- AuPb2Sn2 (space group Ccc2), +1% isotropic strain within the (001) plane: r2SCAN meta-GGA D(E) averaged from about 0.2 eV below to about 0.2 eV above EF 0.517 states/eV per atom, strain-induced change in total energy 0.540 meV atom⁻¹, mean in-plane stress σ∥ (positive = tensile) 0.394 GPa
- ordered Ge1.5Si0.5C (space group P3m1), P = 8 GPa: r2SCAN meta-GGA lattice constant a 3.531 angstrom, c-axis length 8.589 angstrom, density 4.835 g/cm³, ⟨dNN⟩ 2.037 angstrom, shortest Si–X distance (X in the first shell) 2.259 angstrom, maximum first-shell Si–neighbour separation r_max 2.295 angstrom
- Hf2InC MAX phase: GGA-PBEsol theoretical bandgap 0.0 eV; vs expt.: band gap 0 eV (211 MAX phase, a metal, no gap)
- Sn3SSe5 (space group P3m1): PBE+D3(BJ) direction-averaged hole mass mh (harmonic mean) 0.581 m_0
- InB3N4 (space group C2/m): rev-vdW-DF2 average nearest-neighbor distance at the 3-coordinate In site 2.116 angstrom
- rock-salt SnSb, -0.5% uniaxial strain parallel to [001]: r2SCAN meta-GGA D(E) averaged from about 0.2 eV below to about 0.2 eV above EF 0.386 states/eV per atom, average electron speed at the Fermi level 14.47 10⁵ m/s, strain-induced change in total energy 0.276 meV atom⁻¹, uniaxial stress (+ tensile, − compressive) -0.644 GPa
- Hf3Si3N8 (space group Pm): MACE-MPA-0+D3(BJ) (machine-learned potential) (remark: without LO-TO splitting) highest optical phonon frequency at Γ 865 1/cm
- Nb4Pd3P8 (space group P-4m2), at 6 GPa: GGA-PBE theoretical bandgap 0.0 eV
- K4AgAlSn2 (space group C2/m): GGA-PBE (remark: doubtful: the gap is so narrow that the bands may be inverted) electron effective mass m* 0.32 m_0
- BaSrTi2O6 (space group P4mm), -1.2% uniaxial strain parallel to [100]: GGA-PBE min. optical phonon freq. at Γ (imag. as negative) -108.1 1/cm
- HfVN2 (space group P4/mmm), ferromagnetic: GGA-PBEsol volume per atom 10 Å³/atom
- ZrTaNb2N4 (space group P3m1), +1.2% biaxial strain in the (0001) plane: SevenNet-l3i5 (machine-learned potential) strain-induced change in total energy 5.250 meV atom⁻¹, mean in-plane stress σ∥ (positive = tensile) 6.120 GPa
- Ag2In2SeS3 (space group C2): GGA-PBEsol bulk modulus 60 GPa
- In4NPAs2 (space group P-42m), P = 2 GPa: optB88-vdW volume per atom 25 Å³/atom
- BaPbZr2O6 (space group Pmm2), +0.5% uniaxial strain along [010]: GGA-PBEsol maximum first-shell Ba–neighbour separation r_max 3.140 angstrom, avg. transverse strain εT -0.122 %
- Tl3AsS3 (space group R3m): GGA-PBEsol (remark: without LO-TO splitting) highest optical phonon frequency at Γ 343 1/cm; vs expt.: highest zone-centre phonon 357 cm⁻¹ (powder, 77 K, infrared absorption)
- ordered W0.5Mo0.5S2 (space group P-6m2): HSE06 hybrid DFT theoretical bandgap 1.3 eV; vs expt.: W0.5Mo0.5S2 (alloy, P63/mmc): band gap 1.4 eV (photoluminescence at ambient conditions)
- ordered Hg0.5Zn0.5S (space group R3m), -2.4% isotropic strain within the (11-20) plane: HSEsol theoretical smallest direct gap 1.389 eV
- paraelectric LiNbO3 (space group R-3c), -0.5% isotropic strain within the (11-20) plane: GGA-PBEsol strain-induced change in total energy 0.673 meV atom⁻¹, mean in-plane stress σ∥ (positive = tensile) -1.621 GPa
- SnGeSi2O8 (space group P1), +0.75% uniaxial strain parallel to [001]: GLLB-SC (remark: doubtful) direction-averaged hole mass mh (harmonic mean) 3.273 m_0
- SnPtSe4 (space group P2/m): rev-vdW-DF2 volume per atom 23 Å³/atom
- Ti4AgCu3 (space group Amm2), -1% biaxial strain in the (001) plane: GGA-PBE D(E) averaged from about 0.2 eV below to about 0.2 eV above EF 0.628 states/eV per atom, strain-induced change in total energy 1.249 meV atom⁻¹, mean in-plane stress σ∥ (positive = tensile) -1.339 GPa
- Hf2Zr2NbO10 (space group R-3m): MACE-MPA-0 (machine-learned potential) bulk modulus 251 GPa
- SiC (space group Cm): GFN1-xTB (tight binding) volume per atom 11 Å³/atom; vs expt.: SiC (24-layer polytype, R3m): volume 10.37 Å³/atom (diffraction)